| formula | space group | theory | remark | result | experiment |
|---|---|---|---|---|---|
| demicheleite-(Br) (bismuth sulfobromide) | - | DFT (LDA) | - | mean atomic volume 25.5 Å^3/atom | volume 26.00 Å³/atom (diffraction) |
| Ni2O3 | Ia-3 | DFT-PBEsol | - | near-Fermi-level density of states (DOS, window half-width ≈ 0.4 eV) 0.652 states/eV per atom; near-EF spin polarization -1.66 %; largest atomic spin magnetic moment 0.540 μ_B | - |
| magnesium orthosilicate (Mg₂SiO₄) | I4̄2d | DFT-PBEsol | doubtful | orientationally averaged effective hole mass (harmonic average) 3.185 m₀ | - |
| RbKNaP | P6₃mc | DFT-HSE06 | - | calculated minimum direct energy gap 0.907 eV; median ħω of optical transitions 3.714 eV | - |